First-principles data

PET-OMAD-S (machine-learned potential) predicts that Sb₂InSn (space group P4/mmm) ((001) in-plane biaxial strain of -3%) has a mean atomic volume of 26.4 Å³/atom. DFT (PBEsol) predicts that Sr2Cu2Al (space group R-3m) (+1.2% biaxial strain in the (0001) plane) has a mean atomic volume of 29.3 Å³/atom. DFT (PBEsol) gives Fe₅Al₃ (space group Im3̄m) ((001) in-plane biaxial strain of +2%) a mean atomic volume of 11.4 Å³/atom. HSE12s+SOC gives Ti3Pd5 (space group P4/mmm) (at 5 GPa) a mean atomic volume of 14.8 Å³/atom. DFT (PBEsol) predicts that Pt2CuAgGa4 (space group Pm) has a mean atomic volume of 15.7 Å³/atom. DFT (PBEsol) predicts that Rh₂NiCu₂Al₅ (space group Cm) has a mean atomic volume of 13.9 Å³/atom. DFT (PBEsol) gives Hf₃RuRh₂ (space group P4/mmm) a mean atomic volume of 16.7 Å³/atom. SevenNet-0 (machine-learned potential) predicts that GaAlBP3 (space group Cm) has a mean atomic volume of 17.4 Å³/atom. MACE-MPA-0 (machine-learned potential) predicts that CaCoRuGe₂ (space group I4̄m2) (+1.6% uniaxial strain parallel to [001]) has a mean atomic volume of 17.7 Å³/atom. OFR2 predicts that FeSi-type CoSi (-1% uniaxial strain parallel to [111]) has a mean atomic volume of 10.5 Å³/atom. DFT (r2SCAN) predicts that SrGa₂AsPO₇ (space group R3) has a mean atomic volume of 16.0 Å³/atom. DFT (LDA) gives ScInS₂ (space group R3m) a mean atomic volume of 20.7 Å³/atom. DFT (PBEsol) gives Cd₄Mg₃S₆Se (space group R3m) a mean atomic volume of 24.3 Å³/atom. BEEF-vdW gives In5SnSb2AsTe (space group P1) (+2% biaxial strain in the (001) plane) a mean atomic volume of 37.4 Å³/atom. DFT (r2SCAN) gives Sn₂ZnSSe₂ (space group Cmc2₁) a mean atomic volume of 28.3 Å³/atom. MACE-MPA-0 (machine-learned potential) gives CaNiGa₆ (space group P4/mmm) a mean atomic volume of 18.5 Å³/atom. EAM (force field) predicts that TiW (space group I4₁/amd) has a mean atomic volume of 16.9 Å³/atom. In experiments on AuIn2 (Fm-3m), the volume is 22.91 Å³/atom (diffraction). DFT (PBEsol) predicts that AuIn₂ (space group Pnma) has a mean atomic volume of 22.0 Å³/atom. hybrid DFT (HSE06) gives TcPt₃O₆ (space group Cmmm) ((010) in-plane biaxial strain of -1.5%) a mean atomic volume of 10.9 Å³/atom. DFT (PBEsol) predicts that Pu₂InGa (space group P4/mmm) has a mean atomic volume of 21.8 Å³/atom. MACE-MPA-0 (machine-learned potential) predicts that PbCdTe2 (space group P-4m2) has a mean atomic volume of 42.8 Å³/atom. HSE06+D3(BJ) gives Mo2Pt2S5Te3 (space group P3m1) a mean atomic volume of 19.2 Å³/atom. MACE-MPA-0 (machine-learned potential) predicts that SrBi₂TiO₆ (space group R3) (at 3 gigapascals) has a mean atomic volume of 14.9 Å³/atom. DFT (r2SCAN) gives Nb4CO2N (space group P4/mmm) a mean atomic volume of 11.6 Å³/atom.